First-principles data

According to PBE, SnGe$_2$SiO$_8$ (Imm2) (remark: doubtful: it includes the strain energy of another functional's geometry) has an energy of formation of -1.77 eV/atom. According to r2SCAN, LaIrGe3 (I4mm) has an energy of formation of -0.79 eV/atom. At the vdW-DF-cx level, chromium disulfide (I-42d) (remark: doubtful: it includes the strain energy of another functional's geometry) shows an energy of formation of -0.36 eV/atom. At the LDA level, ZrTiGe2Si2 (C2) (remark: doubtful: it includes the strain energy of another functional's geometry) shows an energy of formation of -0.58 eV/atom. According to MACE-MPA-0 (machine-learned potential), LaY$_3$Al$_4$O$_{12}$ (Im-3m) has an energy of formation of -3.37 eV/atom. According to SevenNet-l3i5 (machine-learned potential), cadmium oxide (P4$_2$/mnm) has an energy of formation of -0.99 eV/atom. In the lab, CdO (fcc, Fm-3m) shows a formation enthalpy of -258.2 kJ/mol (298 K). According to LDA, Ga$_2$AlAs$_3$ (P3m1) (remark: doubtful: it includes the strain energy of another functional's geometry) has an energy of formation of -0.38 eV/atom. According to optB88-vdW, TaNbN$_2$ (Imm2) (remark: doubtful: it includes the strain energy of another functional's geometry) has an energy of formation of -1.27 eV/atom. According to WC, Ti$_3$CN$_2$ (Immm) (remark: doubtful: it includes the strain energy of another functional's geometry) has an energy of formation of -1.80 eV/atom. At the PET-OMat-S+D3(BJ) (machine-learned potential) level, In$_2$SeS (R3m) shows an energy of formation of -0.54 eV/atom. At the rSCAN level, fluorite-type cobalt disilicide (Fm-3m) (remark: doubtful: it includes the strain energy of another functional's geometry) shows an energy of formation of -0.39 eV/atom. Experimentally, CoSi2 (Fm-3m) has a formation enthalpy of -24.6 kcal/mol, or -0.356 eV/atom (298 K). According to r²SCAN+D4, cadmium sulfate (Cmcm) (remark: doubtful: it includes the strain energy of another functional's geometry) has an energy of formation of -1.62 eV/atom. Experiment gives CdSO4 (Pmn21) a formation enthalpy of -926.17 kJ/mol (298 K). At the PBEsol level, AlGa$_3$O$_6$ (Pm) shows an energy of formation of -2.15 eV/atom. According to r2SCAN, SnPtTe$_4$ (Imma) (remark: doubtful: it includes the strain energy of another functional's geometry) has an energy of formation of -0.26 eV/atom. According to PBE, Mg$_2$Cd$_3$SeTe$_4$ (Cm) has an energy of formation of -0.67 eV/atom. According to vdW-DF-cx, TeSe5 (C2) (remark: doubtful: it relaxed to a cell whose proportions differ from the given one's by over 8%) has an energy of formation of -0.01 eV/atom. At the r2SCAN level, AuCu3-type YSn$_3$ shows an energy of formation of -0.41 eV/atom. Experimentally, it has a formation enthalpy of -209.2 kJ/mol (calorimetry). According to LDA, a two-dimensional structure of BiP$_2$V$_3$C$_6$ has an energy of formation of 0.69 eV/atom. According to PBE, VW$_2$Si$_3$Ge$_3$ (Cm) has an energy of formation of -0.16 eV/atom. According to PBEsol, a two-dimensional structure of Ga$_6$Te$_2$Se$_3$S (remark: doubtful: it includes the strain energy of another functional's geometry) has an energy of formation of -0.45 eV/atom. At the PBE level, In2PSb (R3m) shows an energy of formation of -0.12 eV/atom. At the PBEsol level, InGa5N6 (Cm) shows an energy of formation of -0.46 eV/atom. According to RPBE, CuCoAl$_2$ (P4/mmm) (remark: doubtful: it includes the strain energy of another functional's geometry) has an energy of formation of -0.35 eV/atom. At the LDA level, Fe$_2$Pd$_3$Pt$_3$ (Fmm2) (remark: doubtful: it includes the strain energy of another functional's geometry) shows an energy of formation of -0.07 eV/atom.